DFT results

TiSiC$_2$ (space group P6$_3$mc)
functional: optB88-vdW
remark: doubtful: it includes the strain energy of another functional's geometry
heat of formation: -0.20 eV/atom

Cd$_2$AsPSe$_6$ (space group R3)
functional: PET-OMAD-S+D3(BJ) (machine-learned potential)
heat of formation: -0.19 eV/atom

ordered TlCl$_{0.5}$I$_{0.5}$ (space group Amm2), two-dimensional structure, 1L
functional: DFT (PBEsol)
remark: doubtful: it includes the strain energy of another functional's geometry
heat of formation: -0.76 eV/atom

Ba2SrCo3O6 (space group C2)
functional: DFT-LDA
heat of formation: -1.92 eV/atom

LaYB4C4 (space group P4/m)
functional: PET-MAD-S 1.6 (machine-learned potential)
heat of formation: -0.56 eV/atom

hexagonal VGaC₂ (space group P6₃mc, no. 186)
functional: PET-OMAD-S (machine-learned potential)
heat of formation: 0.39 eV/atom

Ta$_2$PdS$_6$ (space group C2/m)
functional: PBE+D3(BJ)
heat of formation: -0.95 eV/atom

ordered In$_{0.5}$Ga$_{0.5}$S$_{0.5}$Se$_{0.5}$ (space group R3m), two-dimensional structure, 1L
functional: PBE+D3
remark: doubtful: it includes the strain energy of another functional's geometry
heat of formation: -0.53 eV/atom

BiSbV$_2$O$_8$ (space group P422)
functional: r2SCAN meta-GGA
heat of formation: -1.99 eV/atom

1T-TaS2 (space group P-3m1), sheet, 1 layer
functional: PBE+D3(BJ)
heat of formation: -1.04 eV/atom

ScAlIn$_2$O$_6$ (space group Cm)
functional: SCAN
heat of formation: -2.61 eV/atom

RbNaS$_3$ (space group Cmc2$_1$)
functional: optB88-vdW
heat of formation: -1.05 eV/atom

Mg3Zn2O5 (space group Immm)
functional: MACE-MPA-0 (machine-learned potential)
heat of formation: -2.28 eV/atom

Hf$_2$TiCN$_2$ (space group Imm2)
functional: PET-OMat-S (machine-learned potential)
heat of formation: -1.54 eV/atom

ordered Ta$_{0.4}$Nb$_{0.6}$N (space group Amm2)
functional: DFT (PBEsol)
remark: doubtful: it includes the strain energy of another functional's geometry
heat of formation: -1.37 eV/atom

GaScAlBN$_4$ (space group Aem2)
functional: MACE-MPA-0 (machine-learned potential)
heat of formation: -0.99 eV/atom

NbWSe$_2$Te$_2$ (space group P$\bar{6}$m2)
functional: r2SCAN+rVV10
remark: doubtful: it includes the strain energy of another functional's geometry
heat of formation: -0.52 eV/atom

rocksalt KF
functional: DFT (PBEsol)
heat of formation: -2.72 eV/atom
experiment: formation enthalpy = -567 kJ/mol (298.15 K, National Bureau of Standards evaluated thermochemical data)

WReS$_2$TeSe (space group Pm)
functional: PBE+D3(BJ)
heat of formation: -0.40 eV/atom

ordered BiSbTe$_{2.5}$Se$_{0.5}$, two-dimensional structure
functional: DFT (PBE)
heat of formation: -0.19 eV/atom

ordered Al$_{0.6}$In$_{0.4}$P$_{0.6}$Sb$_{0.4}$ (space group Cm)
functional: DFT (PBE)
heat of formation: -0.29 eV/atom

Y$_2$Sc$_3$N$_5$ (space group I4/mmm)
functional: MACE-MPA-0 (machine-learned potential)
heat of formation: -1.81 eV/atom

EuGe2-type CaSi2 (space group P-3m1)
functional: DFT (PBEsol)
remark: doubtful: it includes the strain energy of another functional's geometry
heat of formation: -0.40 eV/atom
experiment: CaSi2 (C12, R-3m): formation enthalpy = -151 kJ/mol (298 K)

TaNb2P3 (space group Fdd2)
functional: r2SCAN meta-GGA
heat of formation: -1.08 eV/atom

Ga$_2$B$_3$N$_2$P$_3$ (space group Cm)
functional: DFT-LDA
heat of formation: -0.31 eV/atom

ordered Ge$_{0.75}$Si$_{0.25}$ (space group P$\bar{4}$m2)
functional: r2SCAN meta-GGA
remark: doubtful: it includes the strain energy of another functional's geometry
heat of formation: 0.02 eV/atom

ordered Na$_{0.5}$Li$_{0.5}$NbBr$_6$ (space group Pc)
functional: DFT (PBE)
remark: doubtful: it includes the strain energy of another functional's geometry
heat of formation: -1.14 eV/atom

Hf$_2$ZrS$_3$ (space group R32)
functional: DFT (PBE)
heat of formation: -1.55 eV/atom

SrPbHfTiO$_6$ (space group Pmmm)
functional: r2SCAN+rVV10
heat of formation: -3.13 eV/atom

In$_2$Ga$_4$As$_5$P (space group Cm)
functional: r2SCAN meta-GGA
heat of formation: -0.42 eV/atom

Cd$_3$InGaSnO$_8$ (space group Cm)
functional: MACE-MPA-0 (machine-learned potential)
heat of formation: -1.54 eV/atom

HfPdSi (space group Pnma)
functional: PET-OMat-S+D3(BJ) (machine-learned potential)
heat of formation: -1.00 eV/atom